Computed values

compound, symmetry, case, theory, remark, result, experiment
Bi2PS, "R-3m, rhombohedral", -, N12, -, volume 24.0 Å³/atom, -
Ce4Pt3GeIn2, "Amm2, orthorhombic", -, DFT-PBEsol, -, bulk modulus 102 GPa, -
V2Ir3Zn, "P4/mmm, tetragonal", -, DFT-PBEsol, -, formation energy -0.44 eV/atom, -
Zn2TiTe4, "I-42m, tetragonal", -, DFT-PBEsol, -, calculated band gap 0.29 eV, -
Y2Pt5Si2, P4/mmm, -, DFT-r2SCAN, -, shear modulus (Hill average) 60.07 GPa; Young's modulus (Hill average) 161.0 GPa; elastic constant C11 226.6 GPa; elastic constant C12 112.6 GPa; elastic constant C13 146.7 GPa; elastic constant C33 263.0 GPa, -
cubic BaFeO3, -, "uniaxial ε_[111] = +2.4%, ε_⊥ = 0", optPBE-vdW, -, "density of states within about 0.2 eV of the Fermi level 0.253 states/eV per atom; spin polarisation near the Fermi level -18.22 %; largest spin moment on one atom 2.887 μB; energy relative to the unstrained cell 5.975 meV/atom; uniaxial stress, positive in tension 6.436 GPa", -
BaTi2AlO6, Cm, "+2% uniaxial strain along [001], other dimensions held", DFT-PBEsol, -, "density of states within about 0.2 eV of the Fermi level 0.313 states/eV per atom; spin polarisation near the Fermi level 80.28 %; largest spin moment on one atom 0.522 μB; energy relative to the unstrained cell 4.353 meV/atom; uniaxial stress, positive in tension 6.682 GPa", -
Ta7Au6, "R-3m, rhombohedral", -, PET-OMAD-S (machine-learned potential), -, shear modulus (Hill average) 39.71 GPa; Young's modulus (Hill average) 112.2 GPa; elastic constant C11 283.9 GPa; elastic constant C12 192.6 GPa; elastic constant C13 163.6 GPa; elastic constant C33 320.9 GPa, -
chalcopyrite-type CuPN2, -, "uniaxial ε_[001] = -2.4%, ε_⊥ = 0", DFT-PBEsol, -, "hole mass (harmonic mean over directions) 1.751 m_e; median energy of the optical transitions 7.450 eV; energy relative to the unstrained cell 6.419 meV/atom; uniaxial stress, positive in tension -8.770 GPa", -
La4In3, "R-3, rhombohedral", -, DFT-PBEsol, -, volume 29.7 Å³/atom, -
TaMoCo3Al3, "Pmm2, orthorhombic", -, DFT-PBEsol, -, magnetic moment 0.19 μB/atom, -
C4H8N2O2Se, P-1, +0.5% biaxial strain in the (010) plane, r2SCAN+D3(BJ), doubtful, electron effective mass 3.78 m_e, -
RbBrCl2, R-3m, -, DFT (LDA), doubtful: it includes the strain energy of another functional's geometry, formation energy -1.29 eV/atom, RbBrCl2 (phase not stated): formation enthalpy = -116.2 kcal/mol (298 K)
Sn2As2Se5, "P-3m1, trigonal", -, HSE06+D3, -, lattice constant a 3.929 Å; lattice constant c 16.42 Å; density 5.917 g/cm³; mean distance to the nearest neighbour 2.773 Å; shortest distance from Sn to its first shell of neighbours 2.911 Å; longest distance from Sn to its first shell of neighbours 2.945 Å, -
PtBiSn6, R-3, -, vdW-DF3-opt2, -, formation energy -0.10 eV/atom, -
Sn2C3, Imma, -, HSE06+D3(BJ), doubtful: it relaxed to a cell whose proportions differ from the given one's by over 8%, density of states within about 0.2 eV of the Fermi level 0.265 states/eV per atom, -
La3Al15Hf5O37, Cc, -, r2SCAN+D3(BJ), doubtful: the cell isn't fully relaxed, electron effective mass 4.29 m_e, -
C6H8B2O4, "P-1, triclinic", -1.2% equibiaxial strain in (010), mTASK, doubtful, hole mass (harmonic mean over directions) 1.938 m_e, -
InAl3P3Sb, Pmm2, -, DFT-r2SCAN, -, volume 23.8 Å³/atom, -
SrPbZnSb2, "Cmc2_1, orthorhombic", -, DFT-HSE06, -, calculated band gap 0.00 eV, -
Cs2PdF3Cl, "Amm2, orthorhombic", -, DD-r2SCANH, -, calculated band gap 6.62 eV, -
La6IrO12, "R-3, rhombohedral", +3% equibiaxial strain in (0001), WC, -, calculated band gap 0.61 eV, -
Ni3GeSe4, "Pc, monoclinic", -, PBEsol+DMFT, -, largest lasting moment of a d shell in the paramagnet 0.309 μB; largest instantaneous moment of a d shell 1.066 μB; mass enhancement of the quasiparticles 1.851, -
Hf3Fe2Ni, "I4/mmm, tetragonal", -, DFT-PBEsol, -, formation energy -0.36 eV/atom, -
TaW2Ag, "Fm-3m, cubic", -, DFT-PBEsol, -, formation energy 0.62 eV/atom, -
Fr9SbAs2, "Immm, orthorhombic", -, DFT-r2SCAN, -, electron effective mass 0.10 m_e, -
Ti2Co4GeAl, "P4/mmm, tetragonal", -, DFT-r2SCAN, -, formation energy -0.46 eV/atom, -
MnSe, P63/mmc, -, DFT-PBEsol, doubtful, volume 17.7 Å³/atom, MnSe (P63mc): volume = 24.70 Å³/atom (diffraction)
CaLaAg2Pb2, P-3m1, -, DFT-PBEsol, -, bulk modulus 56 GPa, -
Cu10Au2In3Bi, "Pmmm, orthorhombic", -, MACE-MPA-0 (machine-learned potential), -, volume 15.7 Å³/atom, -
SnHg2Zn2Se5, "R3m, rhombohedral", -, DFT-PBEsol, -, formation energy -0.34 eV/atom, -
Ti4MoSe8, C2/m, -, PET-OMat-S (machine-learned potential), -, volume 20.9 Å³/atom, -